Calculated properties

## open-framework Si (Si24)
r2SCAN results
average electron effective mass: 0.29 m₀
observed: Si (Fd-3m): electron mass 0.26 mₑ (a conductivity mass)

## HfZrSiO6 [I4mm]
PBEsol results
average electron effective mass: 0.27 m₀

## As4S3Te3 [Cm]
rev-vdW-DF2 results
average electron effective mass: 0.16 m₀

## high-temperature hexagonal BaAl2O4, -1.2% (0001) biaxial strain
r2SCAN results
average electron effective mass: 0.46 m₀

## SrHSeBr [P63mc, No. 186]
AM05 results
average electron effective mass: 0.41 m₀

## CaZrSeO6 [P312]
PBEsol results
average electron effective mass: 0.55 m₀

## K2TiBr4I2 [C2/m, No. 12]
SCAN results
remark: doubtful
average electron effective mass: 2.02 m₀

## Mg3In2O6 (magnesium indium oxide) [R3m, No. 160]
r2SCAN results
average electron effective mass: 0.35 m₀

## C28H24N2O4S4 [P-1]
BLYP+D3 results
average electron effective mass: 2.54 m₀

## C20H14N4 [P-1], at 6 GPa
SCC-DFTB+LJ (tight binding) results
remark: doubtful
average electron effective mass: 7.82 m₀

## CsCuC2 (cesium copper carbide) [P4/mmm, No. 123], same cell size and shape as RbCuC2
PBEsol results
average electron effective mass: 0.40 m₀

## ordered Ga0.875Al0.125S [P3m1, No. 156], +2% (0001) biaxial strain
mBJ results
average electron effective mass: 0.76 m₀